DFT results

GaAlP2 in R3m, on the lattice of GaAlAs2 / PBEsol / average nearest-neighbour interatomic distance: 2.455 Å / ⟨dNN⟩ (P site, 4-fold coordination): 2.456 Å
Al3As2Sb in P3m1 / PBEsol (remark: doubtful) / mean high-frequency relative permittivity: 10.53 / mean long-wavelength refractive index: 3.245
GeSi3O8 in P321, P321 order with 50% unlike pairs / PBE+D3 (remark: doubtful: it includes the strain energy of another functional's geometry) / ΔE relative to the P3 configuration: 0.024 meV per atom
Ta2VMn in P2/m / revPBE / near-Fermi-level density of states (DOS, window half-width ≈ 0.2 eV): 0.995 states/eV per atom / average vF: 3.712 10⁵ m/s
GeF2 in Pnma, +1.5% biaxial strain in the (001) plane / PBE+D3(BJ) / electron effective mass: 1.05 m0
WMoO6 in P42_12 / r²SCAN / electron effective mass: 0.24 m0
FeNiB2 in I-4m2, -4.5% biaxial strain in the (110) plane / PBEsol / strain perpendicular to the (110) plane: 3.946 %
Tl3VSe4 in I-43m / PBEsol / calculated band gap: 1.51 eV
HfTaSSe3, two-dimensional structure, +0.8% biaxial strain in its plane / PBEsol (remark: doubtful) / vacuum work function: 5.00 eV
Ag2PbO2 in C2/c, -1% uniaxial strain along [100] / PET-MAD-S 1.6 (machine-learned potential) / ΔE vs. the undeformed cell: 0.215 meV per atom / uniaxial stress σ (positive in tension): -0.385 GPa
rock-salt SrTe, +0.8% biaxial strain in the (001) plane / PBEsol / calculated smallest valence-to-conduction band gap at the same k-point: 2.320 eV; vs experiment: unstrained SrTe (Fm-3m): smallest direct gap = 3.6 eV (optical spectroscopy)
AgNi2Sn in Fm-3m / revPBE / near-Fermi-level density of states (DOS, window half-width ≈ 0.2 eV): 0.630 states/eV per atom / average vF: 5.602 10⁵ m/s
willemite-II Si3N4 in I-43d, -1.2% biaxial strain in the (111) plane / GFN1-xTB (tight binding) / V/N: 10.3 Å^3/atom; vs experiment: unstrained Si3N4 (P63/m): volume = 10.39 Å³/atom (150 K, diffraction)
HfSnS3Se in P3m1 / rev-vdW-DF2 / heat of formation: -1.03 eV atom⁻¹
SnGeSe2 in Pmc2_1, +0.5% biaxial strain in the (001) plane / rev-vdW-DF2 / hole conductivity effective mass (directional harmonic mean): 0.377 m0 / ΔE vs. the undeformed cell: 0.264 meV per atom / average of the two in-plane principal stresses (tension taken as positive): 0.398 GPa
NbSn3Se8 in P-6m2 / PBE+D3(BJ) / near-Fermi-level density of states (DOS, window half-width ≈ 0.4 eV): 0.500 states/eV per atom